Volume: theory against experiment

NiV2Te2O10 (P-1). Experiment gives 11.92 Å³/atom (293 K, diffraction). Calculations give 11.91 Å³/atom with r2SCAN+U, 12.3 Å³/atom with PBE+U and 11.86 Å³/atom with r²SCAN.

Hg3(AsO4)2 (P21/c). Measurements give 14.58 Å³/atom (298 K, diffraction). Calculations give 14.4 Å³/atom with r2SCAN+rVV10 and 14.82 Å³/atom with r²SCAN.

SrPd2P2 (I4/mmm). Measurements give 17.48 Å³/atom (diffraction). Calculations give 17.42 Å³/atom with r2SCAN+rVV10, 17.92 Å³/atom with GGA-PBE, 17.87 Å³/atom with rev-vdW-DF2, 16.8 Å³/atom with LDA, 17.64 Å³/atom with r²SCAN, 18.04 Å³/atom with SevenNet-0 (machine-learned potential), 17.62 Å³/atom with PET-MAD-S 1.6 (machine-learned potential) and 17.16 Å³/atom with GGA-PBEsol.

Cs3HSe2O8 (C2/c). In the lab it is 19.81 Å³/atom (diffraction). Calculations give 19.76 Å³/atom with r²SCAN.